monoclinic Sn4Ge4SeSTe6 (space group Pm, No. 6), (001) in-plane biaxial strain of -1% by HSE06 -> average volume per atom 28.3 Å³ per atom
tetragonal Fe-Pd-Au compound FePd2Au (space group P4/mmm, No. 123), magnetic ordering: UUD by LDA -> DOS within ~0.4 eV of EF 0.836 states/eV per atom, spin polarization near EF -10.75 %, largest local magnetic moment (spin contribution) 2.913 Bohr magnetons, energy difference E − E(ferromagnetic start) 91.79 meV per Fe atom
tetragonal Ag-Cu-In compound Ag2CuIn (space group P4/mmm, No. 123) by MACE-MPA-0 (machine-learned potential) -> formation energy from the elements 0.03 eV per atom
tetragonal Sc2AsBi (space group P4/mmm, No. 123) by r²SCAN -> DOS within ~0.2 eV of EF 0.113 states/eV per atom, isotropic shear modulus μ (Hill approximation) 46.43 GPa, Hill Young's modulus EH 115.6 GPa, single-crystal elastic constant C11 134.2 GPa, single-crystal elastic constant C12 63.59 GPa, single-crystal elastic constant C13 28.63 GPa
Ag3NbSeTe3 (space group R3m) by MACE-MPA-0+D3(BJ) (machine-learned potential) -> formation energy from the elements -0.18 eV per atom
tetragonal La-Lu-In compound La3LuIn4 (space group P4/mmm, No. 123) by BLYP -> DOS within ~0.2 eV of EF 0.624 states/eV per atom
Mg2Cd3Se4Te (space group Imm2) by HSE06 -> average volume per atom 29.2 Å³ per atom
monoclinic In-Sn-Bi compound In3SnBi (space group P21/m, No. 11) by LDA (remark: doubtful: it includes the strain energy of another functional's geometry) -> formation energy from the elements 0.04 eV per atom
monoclinic Ga2AlB2As5 (space group Cm, No. 8), (010) in-plane biaxial strain of -0.5% by r²SCAN -> average volume per atom 18.7 Å³ per atom
monoclinic ordered HgS0.75Te0.25 (space group Pm, No. 6) by LDA -> computed band gap 0.00 eV
4H-Ge (space group P63/mmc), +2% uniaxial strain along [0001] by Tersoff (force field) -> average volume per atom 22.9 Å³ per atom [experiment: unstrained Ge (Fd-3m): volume 22.64 Å³/atom (298 K, diffraction)]
orthorhombic Ta-W compound TaW3 (space group Immm, No. 71), (100) in-plane biaxial strain of +3% by PET-OMAD-S (machine-learned potential) -> E(ε) − E(0) 35.48 meV atom⁻¹, avg. in-plane stress (+ = tension) 11.90 GPa